Computed values

La3LiAu2O6 (C2/m); LAK (remark: doubtful: it includes the strain energy of another functional's geometry); E$_{form}$ -2.71 eV atom⁻¹
tin(IV) sulfide (SnS$_{2}$) (Fd$\bar{3}$m, #227), -1.6% [111] uniaxial strain; PBEsol; cell length a 10.32 Å; ρ$_{calc}$ 4.420 g/cc; average nearest-neighbor distance 2.565 Å; min. Sn–1NN distance 2.561 Å; longest Sn bond length in the first coordination shell 2.576 Å; average Poisson strain 0.294 % [observed: unstrained SnS2 (berndtite, P-3m1): density 4.5 g/cm³ (synthetic)]
Ga$_{6}$TeSe$_{2}$S$_{3}$, 2D form, +0.8% uniaxial strain along the shortest lattice vector; r2SCAN; CBM effective mass 0.20 m_0
lithium zinc phosphide (LiZnP) (F$\bar{4}$3m, #216), +2.25% strain along [110], no Poisson relaxation; PBEsol; wavenumber of the lowest-lying optical phonon at the Brillouin zone centre (negative if imaginary) 215.4 cm^-1; mean high-frequency relative permittivity 10.13; long-wavelength index of refraction (isotropic average) 3.183
BaCaMn$_{2}$O$_{6}$ (P4/mmm, #123); PBE (remark: not the ground state; without LO-TO splitting); maximum zone-center phonon frequency (no LO-TO splitting) 638 cm^-1
B1 zirconium monocarbide, pressurized to 15 GPa; PBEsol; cell volume per atom 12.0 Å³/atom [observed: ZrC (Fm-3m) at ambient pressure: volume 12.98 Å³/atom (298 K, diffraction)]
AgAuSSe (R3m, #160); MACE-MPA-0 (machine-learned potential); E$_{form}$ 0.11 eV atom⁻¹
caesium bismuthide (Cs$_{3}$Bi) (P6$_{3}$/mmc, #194); r2SCAN (remark: doubtful); average DOS within approximately ±0.2 eV of the Fermi level 0.183 states/eV per atom
L12 Pt$_{3}$Ga (Pm$\bar{3}$m, #221); LDA; ρ$_{calc}$ 18.75 g/cc; average nearest-neighbor distance 2.737 Å; cell length a 3.871 Å; average distance from the Ga site to its 12 nearest neighbors 2.737 Å [observed: a = 3.892 Å (γ', AuCu3 type)]
Ta$_{3}$Al$_{5}$ (Pmmm, #47), +5.4% shear, axes [010] and [100]; PBE; calculated band-gap energy 0.00 eV
neodymium manganite (NdMnO$_{3}$) (Pm$\bar{3}$m, #221); PBEsol (remark: not the ground state); E$_{form}$ -2.58 eV atom⁻¹
ScInAl$_{2}$O$_{6}$ (R3, #146), -4.5% strain along [0001], no Poisson relaxation; WC; CBM effective mass 0.41 m_0